Computed values

1. Ti2Cu4Ni2B (I4/mmm): DFT-PBEsol (remark: without LO-TO splitting) ω_max(Γ) 617 cm⁻¹
2. Ti3S2Se4 (#156), +1% (0001) biaxial strain: DFT (LDA) cell volume per atom 19.3 Å³/atom
3. CoPdP (#129): PBEsol+DMFT calculated energy band gap 0.00 eV
4. Y3NiAl3Ge2 (P-62m): MS2 cell volume per atom 19.1 Å³/atom; vs measured: volume 19.31 Å³/atom (diffraction)
5. CaBiAsO6 (#149): DFT-PBEsol calculated energy band gap 1.68 eV
6. Ca3Zn2Ga (#123): PET-OMAD-S (machine-learned potential) cell volume per atom 23.6 Å³/atom
7. Ca2Li2HfSe5 (C2/m): hybrid DFT (HSE06) enthalpy of formation -1.71 eV atom⁻¹
8. CaCd3F4Cl4 (#6): SevenNet-0+D3(BJ) (machine-learned potential) ω_max(Γ) of the simulation cell 337.1 cm⁻¹, energy of mixing ΔE_mix (reference states: CdFCl and CaFCl, both in space group R-3m) -4.793 meV/atom
9. zirconium(IV) molybdate (#12), +1.12% shear deformation between [100] and [010]: DD-r²SCANH calculated Eg (direct) 5.496 eV
10. RbScC2O6 (#148): SevenNet-0 (machine-learned potential) incompressibility 42 GPa
11. ordered Sn0.5Ge0.5Te (#6): hybrid DFT (HSE06) (remark: doubtful) calculated energy band gap 0.24 eV
12. ordered Mg0.5Cd0.5GeP1.5As0.5 (#1), uniaxial strain ∥ [010]: +4.5%, transverse dimensions constant: DFT (r2SCAN) (remark: doubtful) static dielectric constant 13.1